At the PBEsol level, ordered MgSn1.5Ge1.5O4 in Pm, No. 6 shows an average distance from Sn to its 4 nearest neighbors of 2.229 Å and an average distance from Ge to its 4 nearest neighbors of 2.084 Å.
At the PBE+D3 level, BrHg2P in R3m, No. 160 shows a density of states within about 0.2 eV of the Fermi energy of 0.119 states/eV per atom.
In experiments on Sn (I41/amd), the work function is 4.28 eV (photoelectric). At the r2SCAN level, the (110) facet of fcc Sn (3.4 Å film) shows a WF of 4.17 eV.
According to PBE, the (100) facet of AsFeLi in P4/nmm, No. 129 (5.7 Å film) has an average nearest-neighbor distance ⟨d_NN⟩ of 2.421 Å, a film thickness t from the outermost nuclear positions of 3.972 Å and a minimum nearest-neighbour distance of 2.305 Å.
According to PBE, the (110) facet of FeMoNiPt in P4mm, No. 99 (5.7 Å film) has an average nearest-neighbor distance ⟨d_NN⟩ of 2.535 Å, a film thickness t from the outermost nuclear positions of 3.887 Å and a minimum nearest-neighbour distance of 2.427 Å.
According to PBE+D3(BJ), ordered InTe0.25Se0.5S0.25 in Pm, No. 6 has a lowest Γ-point phonon frequency excluding acoustic modes (imaginary reported as negative) of 36.06 cm⁻¹.
According to PET-OMat-S (machine-learned potential), the (001) facet of Al2FeMnSn2 in P-4m2, No. 115 (17.9 Å film) has a surface energy per unit area of 0.71 J m⁻².
According to PET-OMat-S (machine-learned potential), MgAg2 in Fd-3m has an enthalpy of formation of -0.08 eV atom⁻¹.
At the PBE level, O8SnV3 in Immm, No. 71 shows a volume per atom of 10.7 A^3/atom.
According to rev-vdW-DF2, a two-dimensional (2D) nanosheet of CPbSiSn in Pmm2, No. 25 (3 layers) has a density of states within about 0.2 eV of the Fermi energy of 0.283 states/eV per atom.
Experimentally, C2Ca (C11, I4/mmm) has a formation enthalpy of -59.8 kJ/mol, or -0.207 eV/atom (298 K). At the PBEsol level, monoclinic C2Ca-II shows an enthalpy of formation of 0.06 eV atom⁻¹.
According to revPBE+D3(BJ), the (11-20) facet of ordered Ga0.5Al0.5P in P3m1, No. 156 (11.7 Å film) has an electron affinity of 3.94 eV.
According to LDA, Co3GePt5Si7 in Pm, No. 6 has a density of states within about 0.4 eV of the Fermi energy of 0.262 states/eV per atom.
At the rev-vdW-DF2 level, the (110) facet of AgCs2F6Y in Fm-3m, No. 225 (13.3 Å film) shows a theoretical lowest direct band-gap energy E_dir of 2.468 eV.
According to LAK, niobium incorporated on the hafnium sublattice (site 2 of 2) in ordered Hf0.75Zr0.25O2 in Amm2, No. 38 (1 in 6) has a theoretical widest gap in the density of states around E_F of 3.296 eV and a theoretical energy gap between occupied and unoccupied states of 0.515 eV.
According to r2SCAN, the (100) facet of PaSb2 in P4/nmm, No. 129 (10.7 Å film) has a WF of 4.23 eV.
At the revPBE level, the (001) facet of AgLi in I4_1/amd, No. 141 (9.1 Å film) (remark: doubtful) shows a density of states within about 0.2 eV of the Fermi energy of 0.264 states/eV per atom.
According to BLYP, a neutral native cobalt interstitial in fluorite-type CoSi2 in Fm-3m, No. 225 (24-atom cell) has a density of states within about 0.4 eV of the Fermi energy of 0.345 states/eV per atom.
Measurements on TiN (Fm-3m) find a = 4.238 Å (NaCl type). According to PBE, rock-salt TiN in Fm-3m has a lattice constant a of 4.247 Å.
According to r2SCAN, thallium incorporated on the magnesium sublattice in ordered KMg0.5Zn0.5F3 in Fm-3m, No. 225 (25% Tl) has a lattice constant a of 8.193 Å, a doped-site bond distance d_avg, averaged over the 6 nearest neighbours of 2.282 Å and a relative change in mean atomic volume of 6.346 %.
At the PBE level, Fe3Mn in Cmmm, No. 65 shows a magnetic moment per atom of 1.82 Bohr magnetons per atom.
At the r2SCAN level, silicon incorporated on the aluminum sublattice in zinc blende AlAs in F-43m, No. 216 (1 in 16) (remark: doubtful: the moment doesn't fit the electron count, so bands are partly filled on this k-mesh) shows a total magnetic moment per cell of 0.636 μB and a maximum site-projected spin moment of 0.054 μB.
According to PET-OMAD-S (machine-learned potential), CsK in Pm-3m has a ΔE_mix vs. Im-3m Cs and Im-3m K of 1.016 meV/atom.
According to SevenNet-0 (machine-learned potential), Y4PS3 in Pm-3m has a B_0 of 91 GPa.
According to PBE, the (001) facet of galena (PbS) in Fm-3m, No. 225 (6.0 Å film) has an average nearest-neighbor distance ⟨d_NN⟩ of 2.692 Å, a film thickness t from the outermost nuclear positions of 2.809 Å and a minimum nearest-neighbour distance of 2.692 Å.
According to EAM (force field), CoFeNiPd in Pmmm, No. 47 has a B_0 of 155 GPa.
According to PBE, a (001) film of RbBr (about 10 Å thick, with Ag for the outermost Rb) has a theoretical lowest direct band-gap energy E_dir of 1.572 eV.
In the lab, CSi (F-43m) shows a volume of 10.35 Å³/atom (diffraction). According to PET-MAD-S 1.6 (machine-learned potential), 3C-CSi has a volume per atom of 10.3 A^3/atom.
According to r2SCAN, Al3GaIn2N6 in P1, No. 1 has a harmonic average of the effective mass of holes over crystal directions of 0.556 m_0.
At the PET-OMat-S (machine-learned potential) level, a neutral vacant manganese site in Mn2P2Sr in P-3m1, No. 164 (30-atom cell, from the pure elements) shows a ΔE_f of 1.50 eV.
According to PBE, Ga6N5P in P31m, No. 157 (remark: doubtful) has a ⟨ε_∞⟩ of 7.182 and a directionally averaged long-wavelength refractive index of 2.680.
At the rev-vdW-DF2 level, a two-dimensional (2D) nanosheet of NbSe4W in Cm, No. 8 (1 layer) shows a WF of 5.50 eV.